DFT results

| Compound | Symmetry | Case | measured | Method | Result |
|---|---|---|---|---|---|
| NiSi3P4 | I-42m | neutral Ni-on-Si antisite (site 2 of 2), 32-atom cell | - | PBE0 | calculated gap between filled and empty levels 0.000 eV; net spin moment of the cell 2 μB; largest spin moment on one atom 0.720 μB |
| In3As2Sb | No. 119 | neutral vacant arsenic site, cell size N_atoms = 30 | - | optB88-vdW | calculated gap between filled and empty levels 0.000 eV |
| MoSSe | - | chlorine atom occupying a selenium lattice site in a sheet, x_Cl = 12.5% | - | hybrid DFT (HSE06) | calculated gap between filled and empty levels 0.908 eV; net spin moment of the cell 1 μB; largest spin moment on one atom 0.785 μB |
| GaIn3P2As2 | No. 156 | neutral gallium self-interstitial, cell size N_atoms = 32 | - | DFT-LDA | calculated gap between filled and empty levels 0.000 eV |
| W2SeTe3 | No. 156 | neutral vacant tellurium site (site 3 of 3), cell size N_atoms = 24 | - | DFT (PBE) | calculated gap between filled and empty levels 0.307 eV |
| cadmium zinc oxide CdZnO2 | No. 8 | gallium atom occupying a cadmium lattice site (site 1 of 3), x_Ga = 11.1% | - | DFT (PBEsol) | calculated gap between filled and empty levels 0.000 eV |
| tungsten molybdenum silicide W2MoSi6 | No. 21 | neutral vacant silicon site (next to 3 Mo, 5 Si and 2 W), cell size N_atoms = 36 | - | DFT (PBE) | calculated gap between filled and empty levels 0.000 eV |
| TiSiC2 | No. 186 | bismuth atom occupying a titanium lattice site, x_Bi = 25% | - | DFT (PBE) | calculated gap between filled and empty levels 0.000 eV |
| CdZn2Te3 | P63mc | In substituting for Zn (site 1 of 2), 1 in 12 | - | DFT (r2SCAN) | calculated gap between filled and empty levels 0.000 eV |
| In3PAs2 | No. 25 | germanium atom occupying a phosphorus lattice site, sublattice concentration 1/4 | - | DFT (r2SCAN) | calculated gap between filled and empty levels 0.000 eV |
| quartz (SiO2) | No. 154 | nitrogen atom occupying an oxygen lattice site, sublattice concentration 1/18 | - | mBJ | calculated gap between filled and empty levels 4.718 eV |
| Si3Ge2C3 | No. 35 | - | - | DFT (PBE) | calculated gap between filled and empty levels 0.000 eV |
| Sn3SSe2 | No. 164 | neutral vacant tin site (next to 6 Se), cell size N_atoms = 24 | - | DFT (PBEsol) | calculated gap between filled and empty levels 0.000 eV |
| Al4Se3S | No. 156 | zinc atom occupying an aluminum lattice site (site 2 of 4), sublattice concentration 1/16 | - | PBE0 | calculated gap between filled and empty levels 0.000 eV |
| RuAl2 | Fddd | neutral Al vacancy, 24-atom cell | - | SCAN | calculated gap between filled and empty levels 0.000 eV |
| Ga2In4PNAs4 | No. 21 | sulfur atom occupying an arsenic lattice site (site 2 of 2), x_S = 12.5% | - | DFT (PBE) | calculated gap between filled and empty levels 0.000 eV |
| Ge3SSeTe | P3m1 | neutral S-on-Te antisite, 24-atom cell | - | DFT (PBEsol) | calculated gap between filled and empty levels 0.098 eV |
| SiGe | Pnma | - | - | GFN1-xTB (tight binding) | calculated gap between filled and empty levels 0.033 eV |
| Suzuki-type VLi6Cl8 | - | - | - | hybrid DFT (HSE06) | calculated gap between filled and empty levels 4.439 eV; largest spin moment on one atom 2.655 μB |
| indium tin sulfide In4SnS8 | No. 160 | antimony atom occupying a sulfur lattice site (next to 2 In and 1 Sn), sublattice concentration 1/16 | - | DFT-LDA | calculated gap between filled and empty levels 0.000 eV |
| rutile CoF2 | - | - | ordered moment 2.57 μB (for Co, at a low temperature) | hybrid DFT (HSE06) | calculated gap between filled and empty levels 5.004 eV; largest spin moment on one atom 2.771 μB |
| Si3Sn | No. 115 | arsenic atom occupying a silicon lattice site (next to 4 Si), (001)-oriented, in-plane biaxial strain of +1.6%, 1 of 24 sites doped | - | WC | calculated gap between filled and empty levels 0.000 eV |
| Y3SiF5 | P-62m | - | - | DFT (PBE) | calculated gap between filled and empty levels 0.152 eV |
| GeSi7 | P3m1 | Sb substituting for Ge, 1 in 4 | - | GFN1-xTB (tight binding) | calculated gap between filled and empty levels 0.000 eV |